Calculated properties

crystal  symmetry  method  atomic volume [Å3/atom]  lab value
orthorhombic C1 Li1  Immm  PBE+D3(BJ)  11.1  volume 11.99 Å³/atom (diffraction)
tetragonal Ca1 F4 Mg1  P4/mmm  DFT-PBEsol  11.7  -
tetragonal Ca1 Hg1 Sn1 Sr1  I-4m2  r2SCAN+D3(BJ)-ATM+SOC  29.5  -
orthorhombic Cd1 Se2 Te2 Zn3  Cmm2  DFT-r2SCAN  27.1  -
monoclinic Mg3 S4 Zn1  Cm  DFT-PBE  22.3  -
orthorhombic O4 Ti1 V1  Cmmm  DFT-PBE  10.4  -
cubic Nb3 Ta1  Fm-3m  DFT-r2SCAN  18.0  -
ZnSnO3  C2/m  rigid-ion Morse (force field)  12.7  -
tetragonal ruthenia  P4_2/mnm  optB88-vdW  10.7  volume 10.45 Å³/atom (diffraction)
B2 caesium bromide  -  DFT-r2SCAN  40.4  -
2H-stannic sulfide  -  PET-OMAD-S+D3(BJ) (machine-learned potential)  21.0  -
rhombohedral Ba1 Mo1 O8 Sr2 Ti1  R3m  PET-MAD-S 1.6 (machine-learned potential)  15.7  -
rhombohedral Al4 As3 Ga1 Sb2  R3m  PET-OMat-S (machine-learned potential)  26.1  -
Ge2Si3  C2/m  DFT-PBE  21.7  -
trigonal Cd12 S9 Se1 Te2  P31m  Stillinger-Weber (force field)  26.4  -
orthorhombic nickel monophosphide  Pbca  DFT-PBEsol  12.3  volume 12.72 Å³/atom (diffraction)